Calculated properties

[r²SCAN+D4] Bi4O7 (P-1): bulk modulus = 87 GPa [experimental value: bulk modulus 101 GPa (synchrotron powder XRD in a diamond anvil cell)]
[r2SCAN] PtTl2(21-30) slab (P63/mmc, #194) (remark: perhaps lowered by a distortion): surface energy = 0.2 J m-2
[r²SCAN+rVV10] SrIrAl (P4/nmm), elements: metals: ΔE for the lowest-energy site swap of two unlike atoms = 3.10 eV
[r2SCAN] MnFeGe (Pnma, #62): G-modulus = 64 GPa, E = 166 GPa